Mg2HfTiO6 [P4/mmm] / DFT-LDA / theoretical energy band gap 0.7 eV
cubic perovskite strontium titanium oxide, -3.6% biaxial strain in the (110) plane, other dimensions held / revPBE / theoretical energy band gap 1.8 eV [lab value: unstrained SrTiO3 (Pm-3m): band gap 3.2 eV (powder, photoelectrochemical photocurrent spectrum)]
Zr2FeBiTe2 [No. 115], +3% biaxial strain in the (001) plane / DFT (PBEsol) / lattice strain Δd/d_0 of the (001) planes -2.583 %
CsCl-type ruthenium monosilicide / vdW-DF-C09 / volume 12 A^3/atom
Ga3InSb4 [No. 8] / revPBE+D3(BJ) (remark: doubtful: it includes the strain energy of another functional's geometry) / formation energy 0.0 eV per atom
In10GaSn [No. 5], +1.2% biaxial strain in the (001) plane / r2SCAN meta-GGA / theoretical energy band gap 0.0 eV
wurtzite-stannite MgCu2SiSe4, -3% uniaxial strain along [100] / DFT-LDA / theoretical lowest direct band-gap energy E_dir 0.688 eV
In2MnFeO6 [No. 187] / DFT (PBE) (remark: doubtful) / DOS within ~0.2 eV of E_F 0.128 states/eV per atom / DOS spin polarization near E_F -21.19 %